When Pt3SiGe [Cmcm] is calculated with HISS, the DOS within ~0.4 eV of EF is 0.280 states/eV per atom and the mixing enthalpy with respect to Cmcm Pt3Ge2 and Cmcm Pt3Si2 is -8.128 meV/atom.

We ran rVV10 on AlSeH [P1, triclinic] (remark: doubtful: the differences between the cells may be largely numerical noise or rounding; without LO-TO splitting) and found that its top zone-centre optical mode is 4273 cm⁻¹.

We ran OFR2 on Ba2Cd2Au4ZnAg [C222] and found that its cell volume per atom is 23.9 Å³ per atom.

When Sc3SeS [P2/m, monoclinic] (on the lattice of In3SeS) is calculated with DFT (r2SCAN) (remark: without LO-TO splitting), the top zone-centre optical mode is 252 cm⁻¹.

We ran DFT-PBEsol on AlBP2 [P-4m2, tetragonal] and found that its lowest zone-centre optic mode frequency (negative when imaginary) is 178.5 cm⁻¹, its direction-averaged lattice contribution to the thermal conductivity at 300 K is 87.92 W/(m·K), its κL (⊥ c, 300 K) is 93.93 W/(m·K), its c-axis lattice thermal conductivity at 300 K is 75.91 W/(m·K) and its κl,avg (300 K, no isotope scattering) is 89.16 W/(m·K).

We ran PET-OMAD-S (machine-learned potential) on SnGe2SiO8 [Immm, orthorhombic] and found that its Hill shear modulus is 114.9 GPa, its isotropic Young's modulus in the Voigt–Reuss–Hill (VRH) scheme is 293.3 GPa, its νH is 0.277, its isotropic aggregate VP is 7.888 km s⁻¹, its polycrystalline transverse sound velocity is 4.384 km s⁻¹ and its Debye temperature from elastic wave velocities is 681.1 K.

We ran DFT-PBEsol on H4SnNBr3 [R3, rhombohedral] (remark: doubtful: two programs disagree under PBEsol) and found that its static dielectric constant κ is 17.2.

When Co2CaGe2 [I4/mmm, tetragonal] is calculated with DFT-PBEsol, the ρ is 6.441 g/cc, the mean NN distance is 2.458 Å, the lattice parameter a is 3.912 Å, the c-axis length is 10.21 Å and the mean Ca-site bond distance (CN = 22) is 3.341 Å. Experiment gives Co2CaGe2 (I4/mmm) a = 4, c = 10.33 Å.